Simulation summary

hybrid DFT (HSE06) run on tetragonal Al2SiSe in I-42d, #122, germanium substitutional on silicon (GeSi), 1 in 8 finished: calculated largest gap near EF = 1.772 eV, calculated electronic gap between occupied and empty levels = 1.772 eV
PBEsol+D3(BJ) run on triclinic CaC2N2S2 in P-1, #2, lead substitutional on calcium (PbCa), 1 in 6 finished: calculated largest gap near EF = 3.008 eV, calculated electronic gap between occupied and empty levels = 3.008 eV
DFT-PBEsol run on tetragonal Li2CaHfF8 in I-4, #82, zinc substitutional on lithium (ZnLi) (site 2 of 2), 1 in 4 finished: calculated largest gap near EF = 4.571 eV, calculated electronic gap between occupied and empty levels = 0.206 eV
hybrid DFT (HSE06) run on monoclinic GaAl2PSb2 in Cm, #8, tellurium substitutional on phosphorus (TeP), 1 in 6 finished: calculated largest gap near EF = 1.344 eV, calculated electronic gap between occupied and empty levels = 0.000 eV
PBE0-1/3 run on cubic calcium metasilicate perovskite in Pm-3m, #221 finished: calculated largest gap near EF = 7.404 eV, calculated electronic gap between occupied and empty levels = 7.404 eV
DD-r2SCANH run on trigonal In3GaSe2S2 in P3m1, #156 finished: calculated largest gap near EF = 1.748 eV, calculated electronic gap between occupied and empty levels = 1.748 eV
HISS+SOC run on tetragonal CdHg2ZnTe4 in P-4m2, #115, neutral cadmium-on-zinc antisite (CdZn), 32-atom cell finished: calculated largest gap near EF = 0.766 eV, calculated electronic gap between occupied and empty levels = 0.766 eV
hybrid DFT (HSE06) run on Lu2Si2O7 in P21/c, neutral Si vacancy, 44-atom cell finished: calculated largest gap near EF = 3.079 eV, calculated electronic gap between occupied and empty levels = 2.673 eV, total magnetization of the cell = 4 Bohr magnetons, max. atomic spin moment ms = 0.920 Bohr magnetons [expt.: undoped Lu2Si2O7 (C2/m): optical gap = 7.15 eV (10 K, exciton peak in synchrotron VUV luminescence excitation)]
hybrid DFT (HSE06) run on tetragonal potassium μ-oxo-bis(pentachlororuthenate(IV)) in I4/mmm, #139, tellurium substitutional on chlorine (TeCl) (1-fold site), 1 in 20 finished: calculated largest gap near EF = 1.304 eV, calculated electronic gap between occupied and empty levels = 1.304 eV, total magnetization of the cell = 1 Bohr magnetons, max. atomic spin moment ms = 1.126 Bohr magnetons
r2SCAN+rVV10 run on monoclinic CsKIn2I4 in P2/m, #10, neutral vacant indium site (VIn) (site 1 of 2), 32-atom cell finished: calculated largest gap near EF = 2.415 eV, calculated electronic gap between occupied and empty levels = 0.000 eV
CAM-B3LYP run on tetragonal BeHg3Te4 in I-42m, #121 finished: calculated largest gap near EF = 3.048 eV, calculated electronic gap between occupied and empty levels = 3.048 eV
hybrid DFT (HSE06) run on monoclinic Ga2Ge2O7 in C2/m, #12, niobium substitutional on germanium (NbGe), 1 in 6 finished: calculated largest gap near EF = 3.845 eV, calculated electronic gap between occupied and empty levels = 0.000 eV
DFT-PBEsol run on ZnWO4 in P2/c, La substituting for W, 1 in 4 finished: calculated largest gap near EF = 2.435 eV, calculated electronic gap between occupied and empty levels = 0.000 eV
r2SCAN+D3(BJ)-ATM run on titanium dioxide-II, rhodium substitutional on titanium (RhTi), 1 in 8 (remark: doubtful) finished: calculated largest gap near EF = 1.203 eV [expt.: TiO2 (Pbcn): optical gap = 3.18 eV (nanostructure, roughly, taken as an indirect gap, at an unstated temperature, by EELS and diffuse reflectance, on a nanocrystalline powder)]
hybrid DFT (HSE06) run on Ga3B2As5 in Imm2, neutral Ga vacancy (site 1 of 2), 70-atom cell finished: calculated largest gap near EF = 0.711 eV, calculated electronic gap between occupied and empty levels = 0.000 eV
HISS run on triclinic K2B2Se7 in P-1, #2, neutral vacant boron site (VB), 44-atom cell finished: calculated largest gap near EF = 1.441 eV, calculated electronic gap between occupied and empty levels = 1.441 eV, total magnetization of the cell = 1 Bohr magnetons, max. atomic spin moment ms = 0.350 Bohr magnetons
PBE0@PBE run on rhombohedral ordered Cd0.5Zn0.5Te in R3m, #160, neutral tellurium self-interstitial (Te_i), under -3% of biaxial strain in the (0001) plane ({111} on the underlying cubic axes), 28-atom cell finished: calculated largest gap near EF = 2.400 eV, calculated electronic gap between occupied and empty levels = 2.400 eV
HSEsol run on WMoS4, sheet finished: calculated largest gap near EF = 2.279 eV, calculated electronic gap between occupied and empty levels = 2.279 eV
hybrid DFT (HSE06) run on tetragonal K2NaNbO4 in I-4, #82 finished: calculated largest gap near EF = 5.482 eV, calculated electronic gap between occupied and empty levels = 5.482 eV
DFT (r2SCAN) run on monoclinic InGa3Al2N6 in P2, #3, neutral vacant nitrogen site (VN) (next to 1 Al, 2 Ga and 1 In), 24-atom cell (remark: doubtful: the moment doesn't fit the electron count, so bands are partly filled on this k-mesh) finished: calculated largest gap near EF = 1.694 eV, calculated electronic gap between occupied and empty levels = 0.000 eV
DFT-PBEsol run on orthorhombic TiSi3C4 in Amm2, #38 finished: calculated largest gap near EF = 1.393 eV, calculated electronic gap between occupied and empty levels = 1.393 eV
HISS run on stannite-type CZTSe finished: calculated largest gap near EF = 1.007 eV, calculated electronic gap between occupied and empty levels = 1.007 eV [expt.: Cu2ZnSnSe4 (kesterite, I-4): band gap = 0.96 eV (direct, at zone centre, optical absorption)]
GW (G0W0@r2SCAN) run on triclinic Cd4Sn5GeO16 in P-1, #2, neutral tin self-interstitial (Sn_i), 26-atom cell finished: calculated largest gap near EF = 1.654 eV, calculated electronic gap between occupied and empty levels = 1.654 eV
hybrid DFT (HSE06) run on tetragonal ordered Cs1.5Rb0.5S in P-4m2, #115 finished: calculated largest gap near EF = 2.773 eV, calculated electronic gap between occupied and empty levels = 2.773 eV
hybrid DFT (HSE06) run on m-zirconia finished: calculated largest gap near EF = 5.296 eV, calculated electronic gap between occupied and empty levels = 5.296 eV [expt.: band gap = 5.5 eV]
HLE16 run on monoclinic Hg6SeTe5 in Pm, #6, neutral vacant tellurium site (VTe) (site 2 of 5), 24-atom cell finished: calculated largest gap near EF = 0.491 eV, calculated electronic gap between occupied and empty levels = 0.491 eV
hybrid DFT (HSE06) run on β-CaB2H8 in P4_2/m, #84 finished: calculated largest gap near EF = 6.543 eV, calculated electronic gap between occupied and empty levels = 6.543 eV
PBE0 run on rhombohedral Ca3ScCoO6 in R-3c, #167, zinc substitutional on cobalt (ZnCo), 1 in 4 (remark: doubtful) finished: calculated largest gap near EF = 2.459 eV
HSE03 run on trigonal La2YLu3O9 in P3m1, #156 finished: calculated largest gap near EF = 5.250 eV, calculated electronic gap between occupied and empty levels = 5.250 eV
rVV10 run on triclinic HFeO2 in P1, #1, neutral vacant oxygen site (VO) (site 4 of 4), 32-atom cell finished: calculated largest gap near EF = 0.330 eV, calculated electronic gap between occupied and empty levels = 0.330 eV
TASK run on Li2BiSbTe4 in P2/m, neutral F interstitial, 32-atom cell finished: calculated largest gap near EF = 1.620 eV, calculated electronic gap between occupied and empty levels = 0.000 eV
hybrid DFT (HSE06) run on monoclinic SnGe4S2Te3 in Cm, #8, neutral sulfur-on-germanium antisite (SGe) (site 1 of 4), 30-atom cell finished: calculated largest gap near EF = 0.252 eV, calculated electronic gap between occupied and empty levels = 0.000 eV